At the PBE level, Sc5AlN6 [C2/m] (-1.5% biaxial strain in the (001) plane) (remark: doubtful: so small a gap may close between the k-points) shows a calculated VBM–CBM gap of 0.09 eV.
According to PBEsol, trigonal CaMg2Sb2 [#164] has an electron effective mass m* of 0.29 m₀.
According to PET-MAD-S 1.6 (machine-learned potential), zinc-blende GaP [F-43m] has a B0 of 78 GPa. Experimentally, GaP (F-43m) has a bulk modulus of 89 GPa (cubic).
At the PBE level, Cu [Fm-3m] shows a N(E) within ~0.2 eV of EF of 0.301 states/eV per atom, an average Fermi velocity of 11.08 10⁵ m/s, a Hill shear modulus of 47.97 GPa, a Young's modulus (Voigt–Reuss–Hill average) of 128.6 GPa, a C11 of 167.8 GPa and a C12 of 118.1 GPa. Experimentally, it has a shear modulus of 46 GPa (298 K, annealed), a Young's modulus of 129.8 GPa (fcc), a C11 of 168 GPa (fcc, single crystal, 298 K) and a C12 of 120.9 GPa (fcc, 300 K, electromagnetic acoustic resonance).
According to rigid-ion Morse (force field), orthorhombic MgCoO2 [#47] (-2% biaxial strain in the (100) plane) has a ΔE vs. the undeformed cell of 8.212 meV atom⁻¹ and an average in-plane stress (tensile positive) of -7.070 GPa.
According to SevenNet-l3i5+D3(BJ) (machine-learned potential), trigonal Gd2O2Se [#164] (+0.75% uniaxial strain along [0001]) has a lowest ω_opt(Γ) (< 0 if imaginary) of 95.08 cm-1.
According to GFN1-xTB (tight binding), zinc-blende AlAs [F-43m] (-3% biaxial strain in the (001) plane) has a ΔE vs. the undeformed cell of 10.40 meV atom⁻¹ and an average in-plane stress (tensile positive) of -2.702 GPa.
According to MACE-MPA-0 (machine-learned potential), tetragonal Pt2ZnAg [#123] (-3% biaxial strain in the (001) plane) (remark: without LO-TO splitting) has an ω_max(Γ) of 185 cm-1.
At the PBEsol level, orthorhombic GeSi2O6 [#21] (+2% uniaxial strain along [001]) shows a calculated VBM–CBM gap of 4.52 eV.
According to PBE, orthorhombic Tm5Cr2Si2 [#64] has an a-axis length of 15.81 Å, a unit-cell parameter b of 7.268 Å and a c lattice constant of 7.249 Å.
At the MACE-MPA-0 (machine-learned potential) level, orthorhombic Al4P3N [#38] shows a ΘD (elastic) of 535.5 K.
At the PBEsol level, monoclinic LiNbO3 [#14] (-1.5% uniaxial strain along [100]) shows a longest Li–X distance (X = first-shell neighbor) of 2.240 Å and an average strain perpendicular to the loading direction of 0.349 %.
At the PBE level, orthorhombic MnFePd3Ni3 [#38] (+1.5% uniaxial strain along [010], other dimensions held) shows a total magnetic moment per atom of 1.20 μB/atom.
According to PET-OMat-S (machine-learned potential), In3PAsSb [Imm2] has a Hill shear modulus of 22.74 GPa, a Young's modulus (Voigt–Reuss–Hill average) of 58.60 GPa, a ν (Hill average) of 0.289, an empirical-model Hv of 3.433 GPa, a longitudinal sound velocity vl (polycrystalline) of 3.854 km/s and a transverse wave speed cT in a polycrystalline solid of 2.101 km/s.
According to PET-MAD-S 1.6 (machine-learned potential), orthorhombic TiMo [#65] (+1.2% shear strain between [100] and [010]) has a lowest ω_opt(Γ) (< 0 if imaginary) of 171.1 cm-1.
At the mBJ level, TlSe-type InGaSe2 (+1.5% biaxial strain in the (110) plane) shows a calculated lowest direct bandgap of 0.351 eV.